Calculated properties

Within r²SCAN, VZn (space group P21/m) is found to have an atomic volume of 13.8 Å³ per atom. SrIn₂CrBr₆ (strontium indium chromium bromide) (space group P-1) was studied in r²SCAN+U+rVV10, where its atomic volume equals 32.8 Å³ per atom. Within r²SCAN, Na3Tm2YO6 (space group C2/m) is found to have an atomic volume of 13.4 Å³ per atom. Fr2PdI2Cl4 (space group I4/mmm) was studied in r²SCAN+rVV10, where its atomic volume equals 32.9 Å³ per atom. Within r²SCAN, the Sr-Pd-Ga compound Sr₃Pd₆Ga₂ (space group Im-3m) is found to have an atomic volume of 20.9 Å³ per atom. Within r²SCAN+rVV10, Ba₂Hf₃S₈ (barium hafnium sulfide) (space group C2/m) is found to have an atomic volume of 26.9 Å³ per atom. Within r²SCAN+U, Cu₂Co(AsO₄)₂ (space group P-1) is found to have an atomic volume of 11.9 Å³ per atom. Within r²SCAN, the Th-Mg-Rh compound ThMg₃Rh₄ (space group R-3m) is found to have an atomic volume of 16.8 Å³ per atom. Na₃Ho₃SnS₈ (sodium holmium tin sulfide) (space group R-3m) was studied in r²SCAN, where its atomic volume equals 23.5 Å³ per atom. C₆H₈Na₂O₁₁S₂ (space group P-1) was studied in r²SCAN+rVV10, where its atomic volume equals 9.6 Å³ per atom. When C6H8Na2O11S2 (P-1) is measured, the volume is 10.00 Å³/atom (100 K, diffraction). LiNiF₄ (lithium nickel fluoride) (space group P2₁/c) was studied in r²SCAN+U, where its atomic volume equals 10.1 Å³ per atom. Na₂CaZn₂S₄ (sodium calcium zinc sulfide) (space group C2/m) was studied in r²SCAN, where its atomic volume equals 22.1 Å³ per atom. Within r²SCAN+rVV10, Li4Pa3Se8 (space group R-3m) is found to have an atomic volume of 26.6 Å³ per atom. the Cu-Zn-Ga compound CuZn₂Ga₈ (space group C2/m) was studied in r²SCAN, where its atomic volume equals 17.6 Å³ per atom. Within r²SCAN+rVV10, C₂₄H₁₆Cl₂CuN₂O₄ (space group P-1) is found to have an atomic volume of 10.6 Å³ per atom. Pd₂OF₃ (space group Pm) was studied in r²SCAN, where its atomic volume equals 12.9 Å³ per atom. Within r²SCAN, the Sc-Zr-Al compound ScZrAl₂ (space group Pmmm) is found to have an atomic volume of 19.3 Å³ per atom. Within r²SCAN, ordered CaNiGe₀.₅Si₀.₅ (space group P4mm) is found to have an atomic volume of 18.7 Å³ per atom. Within r²SCAN, Pt₁₂AuSb₃ (platinum gold antimonide) (space group P4/mmm) is found to have an atomic volume of 16.5 Å³ per atom. Within r²SCAN, Nb₂Fe₂₁B₆ (niobium iron boride) (space group Fm-3m) is found to have an atomic volume of 10.6 Å³ per atom. Within r²SCAN, FrAlH₂ (francium aluminum hydride) (space group Cmcm) is found to have an atomic volume of 25.0 Å³ per atom. RbCO2F (space group P21/m) was studied in r²SCAN, where its atomic volume equals 18.2 Å³ per atom. Within r²SCAN+rVV10, ordered NbSe₁.₅S₀.₅ (space group P-3m1) is found to have an atomic volume of 21.4 Å³ per atom. Within r²SCAN, SrCa₄P₈ (strontium calcium phosphide) (space group C2/m) is found to have an atomic volume of 23.1 Å³ per atom. Within r²SCAN, the Sr-La-Mg-Ir compound SrLa₂MgIr (space group P4/mmm) is found to have an atomic volume of 34.1 Å³ per atom. Within r²SCAN, CaHg₃F₈ (calcium mercury fluoride) (space group Pm-3m) is found to have an atomic volume of 14.1 Å³ per atom. Within r²SCAN, the Sr-In-Pb compound Sr₂₁In₈Pb₇ (space group Fm-3m) is found to have an atomic volume of 37.6 Å³ per atom. Within r²SCAN+U, Yb₂V₂O₇ (ytterbium vanadium oxide) (space group Fd-3m) is found to have an atomic volume of 11.1 Å³ per atom. La2Pt9In (space group Cmmm) was studied in r²SCAN, where its atomic volume equals 19.1 Å³ per atom. Within r²SCAN, La2Ag3InAl4 (space group P-4m2) is found to have an atomic volume of 21.9 Å³ per atom. Li₄MnTi₃S₈ (lithium manganese titanium sulfide) (space group R-3m) was studied in r²SCAN, where its atomic volume equals 16.4 Å³ per atom. V₄Ge₂CN (space group P-3m1) was studied in r²SCAN, where its atomic volume equals 11.8 Å³ per atom.